With DFT (PBEsol), we obtain for the (112̄0) facet of Ca₂ClSb (space group No. 156) (11.4 Å thick) a mean nearest-neighbour distance of 2.820 Å, a z_max − z_min of the slab's atomic positions of 9.527 Å and a shortest interatomic distance of 2.677 Å.

With PBEsol+U, we obtain for the (110) facet of MgO₂Zn (space group No. 123) (8.6 Å thick) a conduction band minimum below the vacuum level of 3.31 eV.

With DFT (r2SCAN), we obtain for the (001) facet of m-hafnium dioxide (5.2 Å thick) a conduction band minimum below the vacuum level of 2.62 eV. Experiment gives HfO2 (phase not stated) an electron affinity of 2.7 eV.

Calculations on ZrMoTe4 (space group P-6m2) with rev-vdW-DF2 yield a density of states within about 0.4 eV of the Fermi energy of 0.405 states/eV per atom.

With DFT (LDA), we obtain for the (112̄0) facet of Li₄SSe (space group No. 166) (10.4 Å thick) a conduction band minimum below the vacuum level of 2.50 eV.

Calculations on Pb4SnSe5 (space group I4/mmm) with DFT (PBEsol) yield a bulk modulus B of 54 GPa.

With DFT (PBE), we obtain for the (101) surface of HfWO4 (space group P4/mmm) (5.8 Å film) a mean nearest-neighbour distance of 2.104 Å, a z_max − z_min of the slab's atomic positions of 4.390 Å and a shortest interatomic distance of 2.027 Å.

Calculations on the (112̄0) facet of AlInSe₃ (space group No. 161) (10.0 Å thick) with PW91 yield a conduction band minimum below the vacuum level of 4.86 eV.

With DFT (r2SCAN), we obtain for Ti incorporated on the Nb sublattice in niobium diphosphide (NbP₂) (space group No. 12) (1 out of 12) a length of lattice vector a of 8.861 Å, a lattice constant b of 3.273 Å, a cell parameter along the c axis of 7.564 Å, a mean distance between the dopant and its 8 nearest neighbours of 2.585 Å and a change in average atomic volume of -0.447 %.

With DFT (PBE), we obtain for the (100) facet of rutile-type zirconium oxide (9.8 Å thick) a conduction band minimum below the vacuum level of 3.63 eV. Measurements on ZrO2 (phase not stated) find an electron affinity of 2.4 eV.

Calculations on the (100) facet of F₄MgZn (space group No. 65) (13.4 Å thick) with DFT (PBE) yield a mean nearest-neighbour distance of 1.998 Å, a z_max − z_min of the slab's atomic positions of 12.73 Å and a shortest interatomic distance of 1.914 Å.

Calculations on Al₂N₂Sc₃Ta₃ (space group No. 38) with DFT (PBEsol) yield a length of lattice vector a of 8.625 Å, a lattice constant b of 3.233 Å, a cell parameter along the c axis of 11.02 Å, a density ρ of 8.211 g/cc, a mean nearest-neighbour distance of 2.291 Å and an average distance between Al and its 8 nearest neighbours of 2.800 Å.

Calculations on GeIrNiSi (space group No. 25) with DFT (PBEsol) (remark: without LO-TO splitting) yield a highest phonon wavenumber at q = 0 (without LO–TO splitting) of 339 1/cm.

Calculations on Bi incorporated on the Pb sublattice in Ge₂PbSi (space group No. 160) (1 out of 7) with PET-MAD-S 1.6 (machine-learned potential) yield a ΔE_sub of 0.15 eV.

Calculations on a neutral Si antisite on the Sn site (site 1 of 4) in Ge₃SiSn₂ (space group No. 156) (36-atom simulation cell, with respect to the elemental phases) with DFT (r2SCAN) (remark: doubtful: it includes the strain energy of another functional's geometry) yield a formation energy of -0.13 eV.

Calculations on the (110) surface of ZrTaSi4 (space group F222) (6.4 Å film) with DFT (PBEsol) yield a mean nearest-neighbour distance of 2.502 Å, a z_max − z_min of the slab's atomic positions of 5.776 Å and a shortest interatomic distance of 2.413 Å.

Calculations on As incorporated on the P sublattice (6-fold site) in CrPTi (space group No. 189) (dopant: As, 11.1%) with DFT (r2SCAN) yield a density of states within about 0.4 eV of the Fermi energy of 0.615 states/eV per atom.

Calculations on As₂In₆NPSb₂ (space group No. 1) with DFT (PBE) yield a ΔE_mix vs. Cm In₃PAsSb and Cm In₃NAsSb of 6.132 meV/atom.

With PBE0, we obtain for scandium(III) oxide (Sc₂O₃) (space group No. 167) a calculated largest spacing between adjacent energy levels near the Fermi level of 6.825 eV and a calculated electronic gap between occupied and empty levels of 6.825 eV. In experiments on Sc2O3 (Ia-3), the band gap is 6.0 eV (approximate).

Calculations on the (010) facet of GeN₂OSi (space group No. 8) (8.9 Å thick) with DFT (r2SCAN) yield a conduction band minimum below the vacuum level of 4.39 eV.

Calculations on WMoS2Se2 (space group P3m1) with hybrid DFT (HSE06) yield a calculated largest spacing between adjacent energy levels near the Fermi level of 1.264 eV and a calculated electronic gap between occupied and empty levels of 1.264 eV. In the lab, WMoS2Se2 (alloy, P63/mmc) shows an optical gap of 1.74 eV (nanostructure, UV-Vis absorbance).

Calculations on the (110) surface of tetragonal WSi2 (space group I4/mmm) (9.0 Å film) with SevenNet-l3i5 (machine-learned potential) yield a γ_surf of 1.66 J m-2.

Calculations on InSn (space group No. 12) with PET-OMat-S (machine-learned potential) yield a formation energy from the elements of 0.01 eV atom⁻¹.

Calculations on the (110) facet of B2 cobalt monoaluminide (5.9 Å thick) with DFT (LDA) yield a density of states within about 0.2 eV of the Fermi energy of 0.808 states/eV per atom.